Computed values

| Formula | Space group | Case | Theory | Remark | Result | experiment |
|---|---|---|---|---|---|---|
| RuNaF6 | R-3, no. 148 | - | r²SCAN | - | maximum spin magnetic moment on a single atom 1.841 μ_B | - |
| RhNaF6 | R-3, no. 148 | - | HSE | - | maximum spin magnetic moment on a single atom 1.364 μ_B | - |
| stannite-type CuMn$_{2}$InSe$_{4}$ | - | -2.25% biaxial strain in the (001) plane | r²SCAN+rVV10 | - | maximum spin magnetic moment on a single atom 4.311 μ_B; elastic strain energy 4.134 meV per atom; ⟨σ$_{∥}$⟩ (tension positive) -1.228 GPa | - |
| rhombohedral NiPtF$_{6}$ | No. 148 | - | PBEsol+SOC | - | maximum spin magnetic moment on a single atom 1.619 μ_B; largest magnitude of the atomic orbital moment μ$_{L}$ 0.124 μ_B | - |
| cubic molybdenum dioxide | No. 225 | - | HSE | - | maximum spin magnetic moment on a single atom 1.459 μ_B | - |
| rhombohedral CaMnF$_{6}$ | No. 166 | on the lattice of SrMnF6 | LDA+U | - | maximum spin magnetic moment on a single atom 2.885 μ_B | - |
| monoclinic RbNa$_{2}$Ce$_{3}$S$_{6}$ | No. 12 | - | HSE03 | - | maximum spin magnetic moment on a single atom 0.982 μ_B; mixing energy relative to RbCeS$_{2}$ and NaCeS$_{2}$ in the R-3m structure 29.93 meV per atom | - |
| hexagonal RbVCl$_{3}$ | No. 194 | - | HSE | not the ground state; doubtful: the run may have ended in a false, metastable or unconverged electronic or spin state | maximum spin magnetic moment on a single atom 2.085 μ_B | ordered moment 2.3 μB (for V, extrapolated to 0 K) |
| FeC2N2S2 | C2/m | +1.5% uniaxial strain along [100], other dimensions held | r²SCAN+rVV10 | not the ground state | maximum spin magnetic moment on a single atom 3.404 μ_B; elastic strain energy 1.541 meV per atom; uniaxial normal stress (compression negative) 2.002 GPa | unstrained FeC2N2S2 (C2/m): ordered moment 4.95 μB (for Fe, 10 K, neutron powder diffraction) |
| VCl2 | C2/m | - | r²SCAN+D3(BJ) | - | maximum spin magnetic moment on a single atom 2.562 μ_B | - |
| rhombohedral lanthanum ferrite | No. 167 | - | AM05+U | - | maximum spin magnetic moment on a single atom 4.416 μ_B | LaFeO3 (orthorhombic perovskite, Pnma): ordered moment 4.6 μB (for Fe) |
| monoclinic Ba$_{2}$CuNiO$_{4}$ | No. 12 | -2% biaxial strain in the (001) plane | LDA+U | - | maximum spin magnetic moment on a single atom 0.577 μ_B | - |
| rhombohedral CdMoF$_{6}$ | No. 148 | - | GGA-PBEsol | - | maximum spin magnetic moment on a single atom 1.231 μ_B | - |
| CaInVF6 | P312 | -2.25% uniaxial strain along [0001], other dimensions held | HSEsol | - | maximum spin magnetic moment on a single atom 1.643 μ_B; elastic strain energy 0.831 meV per atom; uniaxial normal stress (compression negative) -0.668 GPa | - |
| α-oxygen | No. 12 | - | BLYP+D3 | - | maximum spin magnetic moment on a single atom 1.000 μ_B | - |
| spinel nickel germanate | - | - | HSE | - | maximum spin magnetic moment on a single atom 1.740 μ_B | ordered moment 2.2 μB (spinel, for Ni, neutron diffraction) |
| cubic manganese hexafluorozirconate | No. 225 | +1% biaxial strain in the (001) plane | PBEsol+U | - | maximum spin magnetic moment on a single atom 4.701 μ_B | - |
| orthorhombic manganese dioxide | No. 58 | - | HSE12s | - | maximum spin magnetic moment on a single atom 2.765 μ_B | MnO2 (P42/mnm): ordered moment 2.34 μB (for Mn) |
| cubic BaSrNi$_{2}$O$_{6}$ | No. 225 | - | LAK | - | maximum spin magnetic moment on a single atom 0.950 μ_B | - |
| double perovskite barium manganese tungstate | No. 225 | - | mBJ | not the ground state | maximum spin magnetic moment on a single atom 4.497 μ_B | ordered moment 4.5 μB (for Mn, give or take 0.1, at 2 K, by neutron diffraction, on a powder) |
| VMo3S2Se6 | P3m1 | - | HSE06+D3(BJ) | - | maximum spin magnetic moment on a single atom 1.138 μ_B | - |
| tetragonal AgNi$_{2}$VS$_{4}$ | No. 111 | +1.2% uniaxial strain along [110] | HSE | - | maximum spin magnetic moment on a single atom 0.964 μ_B; elastic strain energy 0.375 meV per atom; uniaxial normal stress (compression negative) 0.454 GPa | - |
| monoclinic Na$_{2}$LiCe$_{3}$S$_{6}$ | No. 12 | - | HSE | - | maximum spin magnetic moment on a single atom 0.982 μ_B; mixing energy relative to NaCeS$_{2}$ and LiCeS$_{2}$ in the R-3m structure 7.003 meV per atom | - |
| rhombohedral CoWF$_{6}$ | No. 148 | - | HSE | - | maximum spin magnetic moment on a single atom 2.737 μ_B | - |